First-principles data

With PET-OMat-S (machine-learned potential), we obtain for As substituting for Te in TiRuTe in F-43m (1 in 8) a substitutional energy of 0.1 eV.
Calculations on a (001) slab of PdAu4 in C2/m (6.0 Å film) with revPBE yield a work function Φ of 4.5 eV.
With PBE, we obtain for a neutral nitrogen vacancy (V_N) (site 8 of 8) in GeSi5N8 in Pm (28-atom cell) (remark: doubtful) a total spin moment per cell of 0.458 μB and a largest local spin magnetic moment μ_spin of 0.044 μB.
With rVV10, we obtain for a 2D sheet of alpha-HfNBr (2 layers) a theoretical energy band gap of 2.2 eV.
With PBE, we obtain for an iron-for-aluminum substitution (Fe_Al) in Ti4Al2CN in P-3m1 (1 in 8) (remark: doubtful) a substitutional energy of 2.1 eV.
With r²SCAN, we obtain for a (11-20) slab of InGa2As2Sb in P3m1 (6.4 Å film) a valence band maximum below the vacuum level of 5.1 eV.
Calculations on the (111) surface of PbF2 in Fm-3m (13.6 Å film) with PBEsol yield a valence band maximum below the vacuum level of 6.6 eV.
Calculations on 1T-TaS2 with LDA yield a mean density of states in a window of roughly ±0.4 eV centred on EF of 0.447 states/eV per atom.
With r²SCAN, we obtain for a neutral silicon antisite on the nickel site (Si_Ni) (site 3 of 3) in PtNi3Si4 in Pm (32-atom cell, from the pure elements) (remark: doubtful: it includes the strain energy of another functional's geometry) an E_form of 3.1 eV.
With PBEsol, we obtain for a (110) slab of CoPtAuCu in Pmm2 (6.7 Å film) a total magnetic moment per atom of 0.6 μB/atom.
With SevenNet-0 (machine-learned potential), we obtain for Ga6BiPO14 in R3m an elastic stiffness constant C44 of 41.63 GPa, a maximum zone-centre vibrational frequency of the computational cell of 1012 cm^-1, a Poisson's ratio νH in the Hill approximation of 0.339, a longitudinal sound velocity vl (polycrystalline) of 5.500 km s⁻¹, an isotropic aggregate VS of 2.714 km s⁻¹ and a ΘD (elastic) of 395.1 K.
With PBEsol, we obtain for a (110) slab of rocksalt InN in Fm-3m (6.6 Å film) a work function Φ of 4.6 eV.
Calculations on a nitrogen-for-oxygen substitution (N_O) in anatase-type ZrO2 (1 in 20) with LDA yield a total spin moment per cell of 1 μB and a largest local spin magnetic moment μ_spin of 0.480 μB.
Calculations on Y3InP3N in P4/mmm with r²SCAN yield a V/N of 21 Å3/atom.
Calculations on Ta2NbN3 in R32 with WC (remark: doubtful: it includes the strain energy of another functional's geometry) yield a mixing enthalpy with respect to P-6m2 TaN and P-6m2 NbN of -2.745 meV/atom.
With LDA, we obtain for a (11-20) slab of InGaAsSb in R3m (4.3 Å film) a theoretical energy band gap of 1.3 eV.
With MACE-MPA-0 (machine-learned potential), we obtain for a (110) slab of Pb2SnSe2Te in I4/mmm (6.1 Å film) a surface energy γ of 0.1 J m-2.
Calculations on type-VIII clathrate Si with PBE yield a lattice parameter a of 10.10 Å.
With PBEsol, we obtain for MoSiO4 in Cmmm a V/N of 9 Å3/atom.
Calculations on a boron-for-carbon substitution (B_C) (site 2 of 2) in SnC in P63mc (6.25% B) with r²SCAN yield a lattice parameter a of 3.574 Å, a lattice parameter c of 11.74 Å, an average distance from the impurity site to the 4 nearest atoms of 2.211 Å and a per-atom volume change ΔV/V0 of 0.894 %.
Calculations on a (111) slab of Au in Im-3m (13.1 Å film) with PBE+D3 yield a mean density of states in a window of roughly ±0.2 eV centred on EF of 0.264 states/eV per atom.
Calculations on MgZnIn4O8 in F-43m with r²SCAN yield a ΘD (elastic) of 456.5 K.
With PBEsol, we obtain for a (100) slab of SrRuO3 in Pnma (11.0 Å film) an average nearest-neighbor distance ⟨dNN⟩ of 2.039 Å, a slab thickness between the outermost nuclei of 10.29 Å and a closest atom–atom distance of 1.848 Å.
With PET-OMAD-S (machine-learned potential), we obtain for AuTe2I in Pmma a V/N of 30 Å3/atom. Experiment gives it a volume of 30.24 Å³/atom (diffraction).